DFT results

AlNbO4(010) surface [Pbcn], 16.9 Å film by r²SCAN+D3(BJ) → ionization potential 7.11 eV
MgCd2Te3(11-20) surface [P3m1], 9.3 Å film by r²SCAN+D4 → ionization potential 5.77 eV
ordered Sn0.5Si0.5O2(100) surface [P-42_1m], 6.7 Å film by PBE → ionization potential 7.46 eV
ordered ScIn0.5Ga0.5O3(10-10) surface [P-3m1], 8.7 Å film by PBEsol → ionization potential 5.92 eV
MgSiO3, (100) thin film, about 10 Å thick (on the ordered crystal's own axes), with Sn for the outermost Si by PBE → ionization potential 6.49 eV
In2AlSb3(100) surface [I-4m2], 9.1 Å film by PBE+D3 → ionization potential 4.60 eV
WZ InAs(11-20) surface, 8.7 Å film by LDA → ionization potential 5.31 eV [lab value: InAs (F-43m): ionisation energy = 5.42 eV]
ordered In0.5Ga0.5S [P6_3mc], two-dimensional structure, 2 layers by HSE06@PBE (remark: doubtful) → ionization potential 6.81 eV
chalcopyrite CuInTe2(110) surface, 8.7 Å film by LDA → ionization potential 4.85 eV
brookite TiO2(010) surface, 13.8 Å film by LDA → ionization potential 8.05 eV [lab value: TiO2 (anatase, I41/amd): ionisation energy = 7.3 eV (valence band maximum relative to vacuum)]
diamond-cubic Ge [Fd-3m], (001) surface, 7.2 Å film, hydrogen-capped by r2SCAN → ionization potential 5.11 eV
AgCrP2Se6 [C2], sheet, 2 layers by r2SCAN → ionization potential 5.51 eV
ordered In0.75Ga0.25N(010) surface [Cm], 5.2 Å film by PBEsol → ionization potential 5.31 eV
PbCdTe2 [R-3m], (11-20) surface, 4.4 Å film by PBE → ionization potential 4.88 eV
Ga5P4As [R3m], (11-20) surface, 5.9 Å film by r2SCAN → ionization potential 5.56 eV
CdHgZnTe3(010) surface [Imm2], 9.0 Å film by HSE06@PBE → ionization potential 5.51 eV
zabuyelite (Li2CO3) [C2/c], (001) surface, 8.4 Å film by r2SCAN → ionization potential 6.44 eV
c-BN(110) surface, 7.6 Å film by vdW-DF-cx → ionization potential 6.71 eV
GeBi2Te4 [R-3m], sheet, 1 layer by PW91 → ionization potential 4.48 eV
K2S(111) surface [Fm-3m], 4.2 Å film by r2SCAN → ionization potential 3.24 eV
ordered Al0.75Ga0.25P(010) surface [Cm], 5.8 Å film by PBEsol → ionization potential 5.75 eV
GaBN2 [P3m1], (11-20) surface, 8.6 Å film by vdW-DF-cx → ionization potential 5.21 eV
ordered PtTe0.5S0.5Se, two-dimensional structure by HSE06 (remark: doubtful) → ionization potential 5.68 eV
Mg2Zn3Te5 [R3m], (010) surface, 6.6 Å film by HSE06+D3(BJ)-ATM → ionization potential 5.98 eV
TiSnO4 [Pmn21], (100) surface, 7.7 Å film by PBEsol → ionization potential 6.21 eV
ZrS2(001) surface [P2_1/c], 6.2 Å film by HSE06@PBE → ionization potential 6.99 eV [lab value: ZrS2 (P-3m1): ionisation energy = 6.9 eV (single crystal, (001) face, photoemission threshold)]
ordered Hf0.5Zr0.5S2, neutral Hf on the Zr site in a sheet, 36-atom cell by PBEsol → ionization potential 6.33 eV
Sb2Se3 [Pnma], two-dimensional structure, 2 layers by LDA → ionization potential 5.27 eV [lab value: Sb2Se3 (orthorhombic, Pbnm setting, Pnma): ionisation energy = 5.13 eV ((100) face, XPS valence band edge and secondary electron cut-off)]
Ga2AlP3(100) surface [I-4m2], 5.8 Å film by PBEsol+D3(BJ) → ionization potential 5.51 eV
HfSiO4(10-10) surface [P6_3mc], 5.1 Å film by PBEsol → ionization potential 7.65 eV
SnGeSi(100) surface [Imm2], 4.1 Å film, hydrogen-capped by PBEsol → ionization potential 4.80 eV
beta-Si3N4(0001) surface [P6_3/m], 7.3 Å film by PW91 → ionization potential 5.83 eV